PBEsol, for the best-conducting or the mean polarisation run on tetragonal Ca3MgCd4Zn2 (P4/mbm), wavelength: 633, thickness: 10 finished: energy of the lowest plasmon for the best-conducting or the mean polarisation = 9.59 eV
evGW0 from PBE run on K2SiH2F4 (Imm2) finished: least direct gap by evGW0 = 10.33 eV
r2SCAN+rVV10 run on PbSn2SeS2 (I4/mmm) finished: lowest optical vibration at Γ = -90 cm⁻¹, highest vibration at Γ, without the longitudinal shift = 191 cm⁻¹
r2SCAN run on cubic HfRh (Pm-3m) finished: formation energy = -0.90 eV/atom [experiment: formation enthalpy = -191.6 kJ/mol, or -0.9929 eV/atom (experimental value quoted from Topor and Kleppa)]
r2SCAN+rVV10 run on Cd3PbO (Pm-3m) finished: volume = 20.3 Å³/atom
r2SCAN+rVV10 run on trigonal Hg2GeSe (P-3m1) finished: volume = 24.5 Å³/atom
Boltzmann equation in PET-MAD, on a structure that the potential relaxed and DFT didn't run on orthorhombic Rb2Pt3S4 (Fmmm), temperature: 300 finished: share of the lattice thermal conductivity that is tunnelling between modes at 300 K by the Boltzmann equation in a learned potential = 5 %, share of the heat-carrying phonons' scattering that is by four-phonon collisions at 300 K by the Boltzmann equation in a learned potential = 14 %, free path beyond which half of the heat is carried at 300 K by the Boltzmann equation in a learned potential = 10.6 nm
isotropic Eliashberg theory in r2SCAN run on cubic Li2PdSb (F-43m) finished: superconducting temperature by isotropic Eliashberg theory = 0.4 K
DD-RSH-CAM with spin-orbit coupling run on tetragonal GaAsO4 (I-4) finished: calculated excess of the least direct gap over the band gap by DD-RSH-CAM = 0.29 eV
r2SCAN run on cubic LiCu4Al (F-43m) finished: volume = 13.0 Å³/atom
PBEsol run on cubic Ba4PtHg3 (Im-3m) finished: formation energy = -0.54 eV/atom
DD-r2SCANH with spin-orbit coupling run on hexagonal NaZrMnH6 (P63mc) finished: excess of the least direct gap over the band gap by DD-r2SCANH = 0.00 eV
r2SCAN+rVV10 run on tetragonal Pb2PaO4Cl (P4/mmm) finished: calculated band gap = 2.49 eV
BEEF-vdW run on cubic MgPdH (P213), compare: mixture finished: formation energy in BEEF-vdW = -0.354 eV per atom, spread of the formation energy over BEEF-vdW's ensemble = 0.072 eV per atom, spread of the energy above the mixture of its competing phases = 47 meV per atom, share of the ensemble in which it lies below the mixture of its competing phases = 0.0 %
r2SCAN+rVV10 run on monoclinic TeBr2Cl2 (P2/c) finished: volume = 31.9 Å³/atom
r2SCAN run on orthorhombic Sr2Si5N8 (Pmn21) finished: volume = 12.1 Å³/atom
HSE06 run on tetragonal BaPr2ZnS5 (I4/mcm) (remark: 4f levels left out) finished: calculated band gap = 2.09 eV
r2SCAN+rVV10 run on AgIn3Se5 (C222) finished: electron effective mass = 0.13 m_e
r2SCAN+rVV10 run on rhombohedral Cs2RbBiCl6 (R-3) (remark: without LO-TO splitting) finished: highest zone-center phonon = 266 cm-1
r2SCAN run on orthorhombic ZrO2 (Pbcn) finished: change of the mean refractive index with pressure = 1.96 10⁻³ per GPa, largest stress-optic coefficient = 13.61 per TPa, largest acousto-optic figure of merit for longitudinal sound = 1.65 10⁻¹⁵ s³/kg, largest Brillouin figure n⁷p²/ρv = 121.4 10⁻⁹ m² s/kg
HSE06 run on monoclinic Tm(OH)2Cl (P21/m) (remark: 4f levels left out) finished: calculated band gap = 6.25 eV
r2SCAN+rVV10 run on rhombohedral Rb2TlBiF6 (R3) finished: density = 5.64 g/cm³, energy above competing phases = 49 meV/atom, cohesive energy = 3.81 eV/atom
r2SCAN run on PdGeS (Pca21) finished: density = 6.77 g/cm³, energy above competing phases = -29 meV/atom, cohesive energy = 4.14 eV/atom
r2SCAN+rVV10 run on orthorhombic K2GaSb2 (Pnma), temperature: 300 finished: lattice thermal conductivity in its best direction at 300 K by the Boltzmann equation in r2SCAN = 0.47 W/(m K), mean lattice thermal conductivity with one isotope of each element at 300 K by the Boltzmann equation in r2SCAN = 0.46 W/(m K), share of the heat-carrying phonons' scattering that is by four-phonon collisions at 300 K by the Boltzmann equation in r2SCAN = 8 %, free path beyond which half of the heat is carried at 300 K by the Boltzmann equation in r2SCAN = 18.5 nm